A two-dimensional (2D) nanosheet of tetradymite-type Sb2SeTe2 (3 layers thick) was studied in LDA, where its calculated minimum direct band gap equals 0.247 eV. When bulk Sb2SeTe2 (R-3m) is measured, the band gap is 0.34 eV (296 K, optical transmission).

The (11-20) surface of In2GaAs3 in P3m1 (4.3 Å film) was studied in HSE, where its calculated Eg equals 2.15 eV.

Within GGA-PBE, a (11-20)-oriented Al1 As3 Ga1 In1 surface in P3m1, no. 156 (d_slab = 8.3 Å) is found to have an EA of 3.90 eV.

Within PBE+D3(BJ), Mo1 S1 Se1 in P3m1, no. 156 is found to have a lattice parameter a of 3.210 Å and a c lattice constant of 24.75 Å. In the lab, Mo1 S1 Se1 (P3m1) shows a = 3.25 Å (film, 1 layer, 13 K, STM height profile).

Within GGA-PBEsol, a (110)-oriented zincblende SiGe surface in F-43m, no. 216 (hydrogen-terminated film, 9.8 Å thick) is found to have an EA of 3.51 eV.

Within r²SCAN, Al2 C2 Ti1 V3 in P3m1, no. 156 is found to have a lattice parameter a of 2.918 Å and a c lattice constant of 13.30 Å.

A (110) slab of purple plague (AuAl2) (d_slab = 4.3 Å) was studied in GGA-PBE, where its average nearest-neighbor distance ⟨dNN⟩ equals 2.603 Å, its separation of the film's two opposite outermost atomic planes equals 2.146 Å and its minimum nearest-neighbour distance equals 2.603 Å.

A two-dimensional (2D) nanosheet of tin monoxide was studied in GGA-PBEsol, where its lattice parameter a equals 3.769 Å and its thickness d from the bottommost to the topmost atom equals 2.351 Å.

Within GGA-PBE, a Cl substitutional on N (Cl_N) in C1 Hf2 N1 in P4/mmm, no. 123 (1/8 substitution) is found to have a lattice parameter a of 3.281 Å, a c lattice constant of 4.628 Å, a ⟨dNN⟩ (dopant site, 6-fold coordination) of 2.524 Å and a relative change in volume per atom of 3.030 %.

Within r²SCAN, Al1 In2 P2 Sb1 in I4mm, no. 107 is found to have a ΔHf of -0.07 eV per atom.

Within revPBE, TiVO3 in R3c is found to have a net magnetization of 0.38 Bohr magnetons per atom.

a (100)-oriented Co1 Si1 V1 surface in Pnma, no. 62 (d_slab = 5.9 Å) was studied in BLYP (remark: doubtful), where its average DOS within approximately ±0.2 eV of the Fermi level equals 0.812 states/eV per atom.

Within GGA-PBEsol, a Ba substitutional on La (Ba_La) (site 2 of 2) in cubic lanthanum oxide (1/16 substitution) is found to have an energy of substitution of 4.15 eV.

Within HSE06@PBE, a (10-10)-oriented Cd5 Mg1 S5 Se1 surface in P31m, no. 157 (d_slab = 6.2 Å) is found to have a calculated Eg of 3.05 eV.

A two-dimensional (2D) nanosheet of Br2 Mo1 P2 W1 was studied in HSE (remark: doubtful), where its ionization potential equals 3.70 eV.

a (110)-oriented Al2 Co1 Ni1 surface in P4/mmm, no. 123 (d_slab = 6.1 Å) was studied in MEAM (force field), where its surface energy per unit area equals 1.49 J/m².

Within AM05, C7 N1 Nb8 in P-3m1, no. 164 (remark: doubtful: it includes the strain energy of another functional's geometry) is found to have a ΔHf of -0.66 eV per atom.

Si substituting for B (site 4 of 4) in B6P5N in Cm (1 in 24) was studied in r²SCAN, where its lattice parameter a equals 5.408 Å, its b-axis lattice constant equals 9.377 Å, its c lattice constant equals 5.397 Å, its mean distance between the dopant and the closest atom equals 1.834 Å and its relative change in volume per atom equals 1.846 %.

A two-dimensional (2D) nanosheet of Ga1 Se1 Te1 Tl1 in P3m1, no. 156 (1L nanosheet) was studied in PBE+D3(BJ) (remark: doubtful), where its ionization potential equals 5.14 eV.

A Ga substitutional on Pb (Ga_Pb) in Ni3 Pb1 S2 Sn1 in R-3m, no. 166 (1/4 substitution) was studied in PET-OMAD-S (machine-learned potential), where its energy of substitution equals -0.35 eV.

Cu2 O3 Sr1 in Cmmm, no. 65 was studied in GGA-PBEsol, where its V/N equals 13.1 A^3/atom.

Within HSE06@PBE, a (100)-oriented silver thiophosphate surface in Pmn21, no. 31 (d_slab = 3.8 Å) is found to have a calculated minimum direct band gap of 3.094 eV. When bulk Ag3PS4 (Pmn21) is measured, the band gap is 2.43 eV (powder, diffuse reflectance).

The (100) surface of TiO2-II in Pbcn (4.5 Å film) was studied in PBE0, where its calculated minimum direct band gap equals 5.541 eV. In the lab, bulk TiO2 (anatase, I41/amd) shows a smallest direct gap of 3.98 eV (experiment quoted from earlier work).

Within PET-OMat-S (machine-learned potential), a neutral Cu vacancy (V_Cu) in Al1 Cu1 Pt2 in Pmmm, no. 47 (+1% biaxial strain in the (100) plane ({110} in the parent tetragonal cell), 32-atom supercell, referenced to the pure elements) is found to have a formation enthalpy of 1.09 eV.